First-principles data

According to PBEsol, LiO$_8$ (space group C2, no. 5) ((001) biaxial strain, ε = -1.6%) has a calculated band gap of 0.00 eV.

According to WC, AuYSe$_2$ (space group R$\bar{3}$m, no. 166) (with the lattice vectors of YAuS$_2$) has a calculated smallest direct gap of 2.149 eV.

At the r2SCAN+D3(BJ) level, TiZrTe$_4$ (space group P2/m, no. 10) ((100) biaxial strain, ε = +1.2%) shows a softest optical mode frequency at q = 0 (negative if unstable) of 75.01 1/cm.

According to PBEsol+DMFT, AgAu$_3$Ti$_2$ (space group P4mm, no. 99) has a calculated band gap of 0.00 eV.

According to PBEsol, NbBiO$_4$ (space group I4$_1$/a, no. 88) (remark: doubtful: the cell is unstable against strain in DFT) has an elastic modulus C$_{11}$ of 196.5 GPa, an elastic modulus C$_{12}$ of 136.2 GPa, an elastic modulus C$_{13}$ of 72.65 GPa, an elastic modulus C$_{33}$ of 163.2 GPa and an elastic modulus C$_{44}$ of 25.76 GPa.

Measurements on SeOF2 (Pca21) find a volume of 16.44 Å³/atom (diffraction). According to rVV10, SeOF$_2$ (space group P1, no. 1) has a volume per atom of 16.8 Å³ per atom.

According to HSE06, InAlSb2 (space group R3m) has a mass per unit volume of 4.980 g/cm^3, a mean distance to the closest neighbouring atom of 2.722 Å, an a-axis length of 4.495 Å, a cell parameter along the c axis of 44.06 Å and a Sb-site bond length averaged over the 4 nearest neighbours of 2.754 Å.

According to vdW-DF3-opt2, Cd4Co (space group I4/m) has a D(E) averaged from about 0.2 eV below to about 0.2 eV above E$_F$ of 0.483 states/eV per atom.

According to r2SCAN+D3(BJ)-ATM, Hf$_3$Ca$_2$O$_8$ (space group C2/m, no. 12) has a mean clamped-ion dielectric constant of 3.600 and a long-wavelength refractive index n$_∞$ averaged over polarisation directions of 1.897.

At the PET-MAD-S 1.6+D3(BJ) (machine-learned potential) level, HfSn$_2$GeN$_4$ (space group Cm, no. 8) (+3% [010] uniaxial strain) shows a volume per atom of 15.4 Å³ per atom.

At the HSE12 level, CaZnGe (space group F-43m) shows a volume per atom of 22.0 Å³ per atom.

According to MACE-MPA-0 (machine-learned potential), CaP$_2$ (space group P2$_1$/m, no. 11) (remark: without LO-TO splitting) has a maximum zone-center phonon frequency (no LO-TO splitting) of 320 1/cm.

According to r2SCAN, Ra$_2$NaO$_6$I (space group Fm$\bar{3}$m, no. 225) has a volume per atom of 15.3 Å³ per atom.

At the r2SCAN+D3(BJ) level, Mo$_2$PtNbS$_8$ (space group P$\bar{6}$m2, no. 187) (remark: without LO-TO splitting) shows a maximum zone-center phonon frequency (no LO-TO splitting) of 453 1/cm.

At the PET-OMat-S (machine-learned potential) level, ZnPb$_3$S$_4$ (space group P4/mmm, no. 123) shows a modulus of rigidity (Hill average) of 21.90 GPa, a Young's modulus E in the Hill approximation of 56.45 GPa, an elastic modulus C$_{11}$ of 78.78 GPa, an elastic modulus C$_{12}$ of 45.52 GPa, an elastic modulus C$_{13}$ of 15.78 GPa and an elastic modulus C$_{33}$ of 90.81 GPa.

At the SevenNet-l3i5 (machine-learned potential) level, V3Pd (space group Cmmm) shows an E$_{form}$ of -0.07 eV per atom.

At the r2SCAN+SOC level, RbBa2TlI6 (space group R3) shows a calculated band gap of 3.81 eV.

According to HSE06, Sc$_3$As$_2$S (space group Immm, no. 71) (pressure: 10 GPa) has a volume per atom of 17.8 Å³ per atom.

At the r2SCAN0 level, MgSbTe$_2$Br (space group C2/m, no. 12) shows a calculated smallest direct gap of 2.689 eV.

According to SevenNet-0+D3(BJ) (machine-learned potential), HfZr3Br8 (space group R3m) has a modulus of rigidity (Hill average) of 8.73 GPa, a Young's modulus E in the Hill approximation of 23.44 GPa, an elastic modulus C$_{11}$ of 75.57 GPa, an elastic modulus C$_{12}$ of 34.99 GPa, an elastic modulus C$_{13}$ of 6.31 GPa and an elastic modulus C$_{33}$ of 23.96 GPa.

According to Stillinger-Weber (force field), ZnHgSeS (space group Cc, no. 9) has a B$_0$ of 70 GPa.

According to SG4, HgCd$_2$MgTe$_4$ (space group P$\bar{4}$2m, no. 111) (pressure: 3 GPa) (remark: without LO-TO splitting) has a maximum zone-center phonon frequency (no LO-TO splitting) of 278 1/cm.

At the optB88-vdW level, BiIn (space group P4/nmm, no. 129) shows a softest optical mode frequency at q = 0 (negative if unstable) of 37.07 1/cm.

At the r2SCAN-L level, D03 GaFe$_3$ shows a magnetization M of 1.70 μ_B/atom.